Simulation summary

1. monoclinic AcGaN₂ (P2₁/c, No. 14): r²SCAN elastic shear modulus 43 GPa, E-modulus 113 GPa
2. full-Heusler Co₂SnZr: r²SCAN V/N 15.3 Å^3/atom; vs lab value: volume 15.13 Å³/atom (diffraction)
3. orthorhombic CRe₈W (Pmn2₁, No. 31), wavelength: 633, thickness: 10: r2SCAN, for the best-conducting or the mean polarisation (remark: above a zero of ε1 at 1.54 eV that is too damped to count) first plasmon energy E_p (best-conducting or mean polarisation) 14.82 eV
4. orthorhombic BiLa₄LuO₂₄V₆ (F222, No. 22): r²SCAN D_calc 5.14 g/cm3, energy relative to the most stable decomposition products 10 meV atom⁻¹, cohesive energy (E_coh) 6.37 eV per atom
5. MgAlAsSe (Pmm2), temperature: 300: Boltzmann equation in the hybrid HSE06 average lattice thermal conductivity at 300 K (HSE06) 17.2 W/(m K), smallest eigenvalue of κ_lat (HSE06, phonon BTE, T = 300 K) 12.42 W/(m K), anisotropy factor κ_lat(max)/κ_lat(min) at T = 300 K from the BTE with the HSE06 hybrid functional 1.87, mean ratio of phonon linewidth to phonon frequency at 300 K from the Boltzmann equation with HSE06 force constants 0.52 %, relative coherence contribution to the lattice thermal conductivity at 300 K (BTE, HSE06) 1.24 %
6. rhombohedral AsCdInMgSe₂(101̄7) surface (R3m, No. 160): r²SCAN (remark: may be polar) surface formation energy 0.55 J/m^2
7. LaNdAl2O6 (R32): HSE06 D_calc 6.72 g/cm3, energy relative to the most stable decomposition products 2 meV atom⁻¹
8. orthorhombic cadmium diarsenide (Pna2₁, No. 33): r²SCAN bulk modulus 50 GPa
9. hexagonal ordered W₀.₂₅Mo₀.₇₅S₂ (P6₃/mmc, No. 194): HSE06+D3 calculated band-gap energy 1.23 eV
10. hexagonal nickel monogermanide(202̄1) surface (P6/mmm, No. 191), spin polarisation off: r²SCAN surface formation energy 1.12 J/m^2
11. tetragonal C₂N₂NbTi₃ (P4/mmm, No. 123): r²SCAN D_calc 5.91 g/cm3, energy relative to the most stable decomposition products 40 meV atom⁻¹, cohesive energy (E_coh) 7.02 eV per atom, total DOS at the Fermi energy 0.35 per eV per atom
12. triclinic As₈BeCd₂Zn (P1̄, No. 2): r2SCAN+rVV10 elastic shear modulus 28 GPa, E-modulus 73 GPa